{"compound": "LiTl₃Cl₆", "space_group": "Fm3̄m, cubic", "method": "r2SCAN+rVV10", "calculated band gap [eV]": 2.1}
{"compound": "MoO3", "space_group": "R3c", "method": "r2SCAN+rVV10", "volume [Å³ per atom]": 13, "measured": "MoO3 (Pnma): volume = 12.69 Å³/atom (diffraction)"}
{"compound": "BaCa₃Te₄", "space_group": "R3̄m, rhombohedral", "method": "r2SCAN+rVV10", "density [g/cm³]": 4.61, "energy above competing phases [meV/atom]": 22, "cohesive energy [eV/atom]": 4.31}
{"compound": "Co₂VSn", "space_group": "Fm3̄m, cubic", "method": "r2SCAN", "density [g/cm³]": 8.95, "energy above competing phases [meV/atom]": -2, "cohesive energy [eV/atom]": 4.43, "states at Fermi level [per eV per atom]": 0.91}
{"compound": "Ba2AgGe", "space_group": "Amm2", "method": "r2SCAN", "density [g/cm³]": 5.42, "energy above competing phases [meV/atom]": 90, "cohesive energy [eV/atom]": 3.14, "states at Fermi level [per eV per atom]": 0.66}
{"compound": "Os₂FeSi", "space_group": "Fm3̄m, cubic", "method": "r2SCAN", "volume [Å³ per atom]": 13}
{"compound": "AcAlO₃", "space_group": "Pm3̄m, cubic", "method": "r2SCAN", "magnetic moment [μB per atom]": 0.0}
{"compound": "ThTeF2", "space_group": "Pmmn", "system": "gap: HSE06, wavelength: 589, thickness: 500", "method": "PBE with spin-orbit coupling, by independent particles and with the shift to HSE06's gap", "electronic permittivity by independent particles with spin-orbit coupling": 7.38}
{"compound": "La2Th5Si12", "space_group": "P6/mmm", "system": "(0001) surface", "method": "r2SCAN+rVV10", "work function [eV]": 3.3}
{"compound": "CaPtH6", "space_group": "R-3m", "method": "PET-MAD corrected by r2SCAN, by classical dynamics", "remark": "an upper limit", "log10 of H's tracer diffusion coefficient (or its upper limit) at 600 K with 2% of its sites empty, in dynamics under a potential corrected by DFT [cm²/s]": -6.19, "log ionic conductivity of H (or its upper limit) at 600 K with 2% of its sites empty [log₁₀ of S/cm]": -0.91}
{"compound": "ZnTe with Li impurities at 10^19.5 cm⁻³, grown at 1000 °C under conditions corresponding to 1 on a scale from anion-poor (0) to anion-rich (1)", "method": "HSE (33% exact exchange) defect energies with mass action", "log10 of the holes per cm³": 19.39, "supersaturation [eV]": -0.226}
{"compound": "BAs with Be impurities at 10^19 cm⁻³, grown at 900 °C under conditions corresponding to 1 on a scale from anion-poor (0) to anion-rich (1)", "method": "VASP (PBEsol with hybrid band edges)", "remark": "in holes, at the solubility limit", "log10 of the doping limit per cm³": 19.22}
{"compound": "Ca₂ZnSi₂O₇", "space_group": "P4̄2₁m, tetragonal", "method": "TASK", "calculated excess of the least direct gap over the band gap in TASK [eV]": 0.27}
{"compound": "lithium hexafluorohafnate", "space_group": "P3̄1m, trigonal", "system": "element: F, temperature: 800, vacancies: 0", "method": "PET-MAD, by classical dynamics", "remark": "an upper limit", "log10 of F's tracer diffusion coefficient (or its upper limit) at 800 K in the perfect crystal, in dynamics under a universal potential [cm²/s]": -8.28, "log10 of F's ionic conductivity (or its upper limit) at 800 K in the perfect crystal, in dynamics under a universal potential [S/cm]": -3.16}
{"compound": "(010)-oriented lanthanum diphosphide surface", "space_group": "P2₁/c, monoclinic", "method": "r2SCAN+rVV10", "surface energy [J/m²]": 1.0}
{"compound": "Si: the Si(001) surface with 2 N and 2 H added, structure 0f4954", "method": "Our DFT code (PBEsol)", "energy from the start [eV]": -0.90}